MgCu2SiSSe3 in Cm, (010) surface, 7.9 Å film by HSE12 -> calculated electronic band gap 3.02 eV
tetragonal As2Rh2Sr in I4/mmm, (101) surface, 7.6 Å film by HSE06 -> calculated electronic band gap 0.00 eV
orthorhombic AgSeY2 in Cmcm, (110) surface, 3.9 Å film by r²SCAN -> calculated electronic band gap 0.00 eV
tetragonal CaKP in P4/nmm by HSE06 -> calculated electronic band gap 2.39 eV
monoclinic Hf2SSe5Ta in Cm, 2D sheet, 2 layers by HSE06+D3(BJ) -> calculated electronic band gap 0.00 eV
GaTaO4 in C2/m, (100) surface, 6.0 Å film by HSE06 -> calculated electronic band gap 3.11 eV [experiment: bulk GaTaO4 (P2/c): band gap = 4.61 eV (powder, diffuse reflectance)]
Zr2Se3Te in Cc by HISS+SOC -> calculated electronic band gap 0.58 eV
tetragonal GeO8SiSn2 in I-4m2 by PBE0 -> calculated electronic band gap 4.41 eV
monoclinic Al3In2P4Sb in Cm, (010) surface, 6.1 Å film by HSE06 -> calculated electronic band gap 1.09 eV
HfTi2SiO8 in Cmm2, (010) surface, 9.7 Å film by r2SCAN+D3(BJ) -> calculated electronic band gap 1.47 eV
monoclinic Br5Li3Tl2 in C2/m, (010) surface, 6.3 Å film by HISS -> calculated electronic band gap 4.43 eV
orthorhombic MgSiSr in Pnma, (100) surface, 7.7 Å film by HSE06 -> calculated electronic band gap 0.42 eV
MgYCuP2 in P3m1, (11-20) surface, 8.0 Å film by r2SCAN+D3(BJ) -> calculated electronic band gap 0.90 eV
trigonal mercury polonide in P3121, (10-10) surface, 9.3 Å film by HSE06 -> calculated electronic band gap 0.00 eV
tetragonal Ge2PdSrZn in I-4m2, (100) surface, 4.3 Å film by LDA -> calculated electronic band gap 0.00 eV
cubic Co4IrTi in F-43m by PBEsol+DMFT -> calculated electronic band gap 0.00 eV
Fe2Pd3Au in P4/mmm, (110) surface, 5.8 Å film by PBEsol+DMFT -> calculated electronic band gap 0.00 eV
GaMgRu, (100) slab, about 10 Å thick (on the ordered crystal's own axes), with Zn for the outermost Ga by HISS -> calculated electronic band gap 0.00 eV
Fe2Pd7 in Fmmm, (001) surface, 11.6 Å film by HSE06 -> calculated electronic band gap 0.00 eV
vacancy-ordered double perovskite rubidium hexachlorozirconate, (111) surface, 11.7 Å film by HSE06 -> calculated electronic band gap 5.08 eV
triclinic GeS4Se4SiSn2 in P-1 by HSE12 -> calculated electronic band gap 1.07 eV
monoclinic AgHg2InS4 in Cm, (010) surface, 10.3 Å film by MS-PBEl -> calculated electronic band gap 1.13 eV
MgTaGe in P4/nmm, (001) surface, 14.0 Å film by HSE06 -> calculated electronic band gap 0.00 eV
trigonal Cd2CsKSb2 in P-3m1, (11-20) surface, 4.8 Å film by HISS -> calculated electronic band gap 1.37 eV
rhombohedral Br2Li4NNa in R-3m by HSE06 -> calculated electronic band gap 2.53 eV
monoclinic Ba2Bi4Mg2Sc in C2/m, (001) surface, 21.6 Å film by r²SCAN -> calculated electronic band gap 0.00 eV
orthorhombic AsMgPd2 in Pnma, (001) surface, 5.6 Å film by PBEsol -> calculated electronic band gap 0.00 eV
triclinic Ca3MgN6Nb2 in P1 by DD-r2SCANH -> calculated electronic band gap 3.11 eV
RhNi3Al4 in P4/mmm, (110) surface, 6.1 Å film by r2SCAN+rVV10 -> calculated electronic band gap 0.00 eV
Co2AuAgSn4 in C2/m by HSE06 -> calculated electronic band gap 0.00 eV
BaPt2In in P63/mmc, (10-10) surface, 8.0 Å film by r2SCAN+SOC -> calculated electronic band gap 0.00 eV
tetragonal chromium monoboride by HISS -> calculated electronic band gap 0.00 eV [experiment: CrB (orthorhombic, Bf type, Cmcm): band gap = 0 eV (metallic, no gap)]